{"formula": "monoclinic V2CdBr6", "sg": "C2/m", "case": "2D sheet, 1-layer", "xc": "PBEsol+DMFT", "remark": "not the ground state", "maximum PM-phase persistent d-shell moment [Bohr magnetons]": 2.995, "maximum short-time (τ = 0) d-shell moment [Bohr magnetons]": 3.077}
{"formula": "antiperovskite Sr3GeO", "sg": "Pnma", "observed": "volume 25.73 Å³/atom (diffraction)", "xc": "r2SCAN+D3(BJ)-ATM", "volume [Å3/atom]": 25}
{"formula": "BaSr4InAl5", "sg": "P-6m2", "case": "Mg substituting for Al (3-fold site), 1 in 20", "xc": "PBEsol", "average DOS within approximately ±0.4 eV of the Fermi level [states/eV per atom]": 0.595}
{"formula": "triclinic In4Al4AsP5Sb2", "sg": "P1", "xc": "HSE06", "heat of formation [eV per atom]": -0.4}